Computed values

With LDA, we obtain for trigonal GaAl5P3As3 (space group P3m1, no. 156) (under biaxial strain of +2% in the (0001) plane, other dimensions fixed) a hole effective mass m_h* harmonically averaged over directions of 0.261 m₀, a strain energy of 10.17 meV atom⁻¹ and a ⟨σ_∥⟩ (tension positive) of 3.699 GPa. With GW (G0W0@PBE), we obtain for tetragonal hafnium germanate (space group P-4m2, no. 115) a calculated E_g (direct) of 2.198 eV. Calculations on γ-TiAl (space group P4/mmm) with PBEsol yield a DOS within ~0.2 eV of E_F of 0.897 states/eV per atom, a ⟨v_F⟩ of 3.743 10⁵ m/s and a total energy with respect to the P3m1 structure of -309.5 meV atom⁻¹. With r2SCAN, we obtain for monoclinic ordered Ga0.5Al0.5As (space group Cm, no. 8) a mean bond length between the As site and its 4 nearest neighbours of 2.457 Å. With PBE, we obtain for orthorhombic BaPbTi2O6 (space group Pmm2, no. 25) (under biaxial strain of +3% in the (001) plane, other dimensions fixed) a hole effective mass m_h* harmonically averaged over directions of 1.041 m₀. Calculations on tetragonal Ag2AlGaSe4 (space group I-4, no. 82) with MS2 yield a formation energy from the elements of -0.5 eV per atom. Calculations on rhombohedral indium(II) telluride (space group R3m, no. 160) with PBE+D3(BJ) yield a density ρ of 5.723 g cm⁻³, a mean NN distance of 2.825 Å, a lattice parameter along the a axis of 4.324 Å, a cell length c of 26.06 Å and a mean bond length between the Te site and its 3 nearest neighbours of 2.860 Å. In the lab, InTe (I4/mcm) shows a density of 6.29 g/cm³ (298 K). With PBEsol, we obtain for monoclinic ordered HfGe0.5Si1.5 (space group C2, no. 5) a mean bond length between the Hf site and its 10 nearest neighbours of 2.806 Å. With PBEsol, we obtain for trigonal Al3As2Sb (space group P3m1, no. 156) ((10-10) in-plane biaxial strain of +1.5%) a lowest ω_opt(Γ) (< 0 if imaginary) of 51.67 cm^-1. Calculations on tetragonal Ti2HF (space group P-4m2, no. 115) with MACE-MPA-0 (machine-learned potential) (remark: doubtful: it relaxed to a cell whose proportions differ from the given one's by over 8%) yield a C44 of 58.75 GPa, a ν (Hill average) of 0.372, an aggregate compressional wave velocity V_P of 6.537 km/s, a S-wave velocity of the polycrystalline material of 2.952 km/s and a Θ_D (elastic) of 439.6 K. With PBEsol, we obtain for orthorhombic ordered RuGe0.5Si0.5 (space group Pmn21, no. 31) ((001) in-plane biaxial strain of +0.5%) a longest Ru–neighbour distance in the first coordination sphere of 2.526 Å and an out-of-plane strain ε_⊥ for the (001) orientation of -0.419 %. With PET-OMat-S (machine-learned potential), we obtain for rocksalt lanthanum monoselenide (space group Fm-3m, no. 225) (at p = 3 GPa) a volume of 27 Å³/atom. In experiments on LaSe (Fm-3m) at ambient pressure, the volume is 27.82 Å³/atom (diffraction). With r2SCAN+rVV10, we obtain for hexagonal B2NP (space group P-6m2, no. 187) (at p = 3 GPa) a volume of 12 Å³/atom. With PBE, we obtain for rhombohedral MgPbO3 (space group R3c, no. 161) (remark: doubtful: it includes the strain energy of another functional's geometry) a formation energy from the elements of -1.6 eV per atom. Calculations on monoclinic Pb3Ge (space group C2/m, no. 12) with r2SCAN (remark: doubtful: it includes the strain energy of another functional's geometry) yield a formation energy from the elements of 0.2 eV per atom. Calculations on monoclinic ordered Sn0.5Ge0.5Te (space group C2/m, no. 12) (ordered variant in C2/m) with PBEsol yield a formation energy from the elements of -0.2 eV per atom. With PBE, we obtain for MoAs (space group P63/mmc) a density ρ of 8.657 g cm⁻³, a mean NN distance of 2.567 Å, a lattice parameter along the a axis of 3.347 Å, a cell length c of 6.758 Å and a mean bond length between the As site and its 6 nearest neighbours of 2.567 Å. With MACE-MPA-0 (machine-learned potential), we obtain for rhombohedral ordered NiGa0.25Al1.75 (space group R3m, no. 160) a volume of 15 Å³/atom. With PBEsol, we obtain for wurtzite AlN (space group P63mc) (-0.75% biaxial strain in the (0001) plane) a static dielectric constant κ of 9. In the lab, unstrained AlN (P63mc) shows a static permittivity of 8.7 (ceramic, at 1 MHz). Calculations on ZnBeSeTe (space group P3m1) with PBE (remark: without LO-TO splitting) yield a top zone-centre optical mode of 490 cm^-1. Calculations on CuPt-ordered In2PAs (space group R3m) with LDA yield a B_0 of 64 GPa. With PBE, we obtain for tetragonal Sr2RuPbO6 (space group P4/mmm, no. 123) a calculated E_g of 0.0 eV. Calculations on orthorhombic ordered InAs0.5Sb0.5 (space group Pmn21, no. 31) with r2SCAN yield a lowest ω_opt(Γ) (< 0 if imaginary) of 40.04 cm^-1. With PBEsol, we obtain for Au4NBr (space group P-43m) a B_0 of 78 GPa. With PBEsol, we obtain for a 2D form of VSnSe4 (uniaxial strain ε_xx = -2%, x ∥ shortest lattice vector) a DOS within ~0.2 eV of E_F of 0.363 states/eV per atom, a strain energy of 1.747 meV atom⁻¹ and a σ_2D (uniaxial, tensile positive) of -0.796 N/m. Calculations on tetragonal yttrium orthoniobate (space group P-4m2, no. 115) (at p = 16 GPa) with PBE yield a lattice parameter along the a axis of 3.519 Å, a cell length c of 5.232 Å, a density ρ of 6.301 g cm⁻³, a mean NN distance of 2.086 Å, a distance from oxygen to the closest atom in its first coordination shell of 2.017 Å and a longest O–neighbour distance in the first coordination sphere of 2.518 Å. As measured, YNbO4 (C2/c) at ambient pressure has a density of 5.52 g/cm³. With SevenNet-0 (machine-learned potential), we obtain for tetragonal ZnBi2TiO6 (space group P4/mmm, no. 123) a formation energy from the elements of -1.6 eV per atom. With r2SCAN+D3(BJ), we obtain for La2GeI2 (space group R-3m) a calculated E_g of 0.6 eV. With PBE, we obtain for ZrSi2N4 (space group Pm) (+1% uniaxial strain along [100]) a strain energy of 0.484 meV atom⁻¹ and a uniaxial stress (+ tensile, − compressive) of 1.274 GPa. Calculations on orthorhombic W2MoSi6 (space group C222, no. 21) ((001) in-plane biaxial strain of +1%) with PET-OMat-S (machine-learned potential) (remark: without LO-TO splitting) yield a top zone-centre optical mode of 414 cm^-1. Calculations on monoclinic Mg2CdCaSe4 (space group Cm, no. 8) with PBEsol (remark: doubtful) yield a hole effective mass m_h* harmonically averaged over directions of 1.500 m₀. Calculations on rhombohedral ordered ZnSe0.5Te0.5 (space group R3m, no. 160) with PBEsol (remark: without LO-TO splitting) yield a top zone-centre optical mode of 214 cm^-1.